Crystal	Space group	Case	Functional	Result	measured
SrCa5Te6	#12	Se at the Te position (site 1 of 2), substituted fraction x = 1/18	r2SCAN	lattice constant a 7.855 Å; lattice constant b 13.61 Å; lattice constant c 7.854 Å; mean distance from the doped site to its 6 nearest neighbours 3.104 Å; change in volume per atom -1.078 %	-
TiNi2Al	#194	Zn at the Al position, substituted fraction x = 1/8	r2SCAN	lattice constant a 3.990 Å; lattice constant c 7.569 Å; mean distance from the doped site to its 6 nearest neighbours 2.407 Å; change in volume per atom -0.095 %	-
NiCu6Al	#123	Au at the Cu position (next to 2 Al, 8 Cu and 2 Ni), substituted fraction x = 1/24	r2SCAN	lattice constant a 3.639 Å; lattice constant c 7.113 Å; mean distance from the doped site to its 12 nearest neighbours 2.612 Å; change in volume per atom 1.825 %	-
V5S4	I4/m	Ru substituting for V (7-fold site), 10% Ru	r2SCAN	lattice constant a 8.932 Å; lattice constant c 3.185 Å; mean distance from the doped site to its 7 nearest neighbours 2.496 Å; change in volume per atom 0.588 %	-
Cs2NpBr6	#225	-	PBEsol	lattice constant a 10.96 Å; density 4.955 g/cm³; mean distance to the nearest neighbour 2.987 Å; shortest distance between two atoms 2.733 Å	a = 11.082 Å (diffraction)
Ta2Si	#140	W at the Si position, substituted fraction x = 1/8	r2SCAN	lattice constant a 6.217 Å; lattice constant c 5.080 Å; mean distance from the doped site to its 10 nearest neighbours 2.654 Å; change in volume per atom 2.209 %	-
β-WP2	-	Ag at the W position, Ag doping level: 8.33%	r2SCAN	lattice constant a 3.187 Å; lattice constant b 11.26 Å; lattice constant c 5.019 Å; mean distance from the doped site to its 7 nearest neighbours 2.610 Å; change in volume per atom 1.516 %	-
Si8CGe7	#8	-	r2SCAN	lattice constant a 12.55 Å; lattice constant b 7.599 Å; lattice constant c 9.082 Å	-
CdMnBr4	#166	Fe at the Mn position, substituted fraction x = 1/4	r2SCAN+rVV10	lattice constant a 3.901 Å; lattice constant c 37.72 Å; mean distance from the doped site to its 6 nearest neighbours 2.652 Å; change in volume per atom -0.791 %	-
MoTaS4	P-6m2	As substituting for S (next to 3 Mo), 1 in 16	r2SCAN+rVV10	lattice constant a 3.271 Å; lattice constant c 12.24 Å; mean distance from the doped site to its 3 nearest neighbours 2.539 Å; change in volume per atom 0.338 %	-
Hf2TiSnS8	C2/m	-	r2SCAN+D3(BJ)	lattice constant a 13.22 Å; lattice constant b 3.585 Å; lattice constant c 12.46 Å; density 4.932 g/cm³; mean distance to the nearest neighbour 2.487 Å; β of the conventional cell 117.2 °	-
Mo5Ag2	#139	Zn at the Ag position, Zn doping level: 25%	r2SCAN	lattice constant a 3.149 Å; mean distance from the doped site to its 14 nearest neighbours 2.964 Å; change in volume per atom -1.264 %	-
VNi	P4/nmm	-	r2SCAN	lattice constant a 2.946 Å; lattice constant c 5.437 Å; density 7.717 g/cm³; mean distance to the nearest neighbour 2.423 Å; shortest distance between two atoms 2.423 Å	-
CaCu2O4	#53	-	HSE06	lattice constant a 5.253 Å; lattice constant b 3.991 Å; lattice constant c 8.213 Å	-
delafossite CuInO2	R-3m	Pd substituting for In, 1 in 7	r2SCAN	lattice constant a 3.295 Å; lattice constant c 17.35 Å; mean distance from the doped site to its 6 nearest neighbours 2.160 Å; change in volume per atom -1.164 %	-
MgCr2Te4	#141	Zn at the Cr position, substituted fraction x = 1/8	PBEsol	lattice constant a 8.106 Å; lattice constant c 11.51 Å; mean distance from the doped site to its 6 nearest neighbours 2.796 Å; change in volume per atom 0.290 %	-
Hf2ZrC2N	#164	-	r2SCAN	lattice constant a 3.273 Å; lattice constant c 8.031 Å	-
RhZn	-	(110) thin film, with a thickness of about 10 Å	PBEsol	lattice constant a 2.973 Å; lattice constant b 4.204 Å; mean distance to the nearest neighbour 2.554 Å; height between the outermost atoms 8.536 Å	-
NiTeO	#129	-	PBEsol	lattice constant a 3.770 Å; lattice constant c 7.318 Å; density 6.457 g/cm³; mean distance to the nearest neighbour 2.130 Å; mean distance from Te to its nearest neighbour 2.507 Å	-
MgSnCoF6	#149	-	HSE06	lattice constant a 5.337 Å; lattice constant c 5.141 Å; density 4.137 g/cm³; mean distance to the nearest neighbour 2.052 Å; shortest distance between two atoms 1.997 Å	-
Zr4Ti2NbN7	#166	C at the N position (site 3 of 4), C doping level: 14.3%	r2SCAN	lattice constant a 3.170 Å; lattice constant c 54.35 Å; mean distance from the doped site to its 6 nearest neighbours 2.227 Å; change in volume per atom 1.137 %	-
GaAl7Sb8	#1	-	r2SCAN	lattice constant a 4.368 Å; lattice constant b 7.555 Å; lattice constant c 15.12 Å	-
Hf2Pt2S3Se5	-	sheet	HSE06	lattice constant a 7.348 Å; lattice constant b 12.22 Å; height between the outermost atoms 3.186 Å	-
MgPt5Zn4	P4/mmm	-	r2SCAN	lattice constant a 2.877 Å; lattice constant c 17.40 Å; density 14.54 g/cm³; mean distance to the nearest neighbour 2.665 Å; shortest distance between two atoms 2.648 Å	-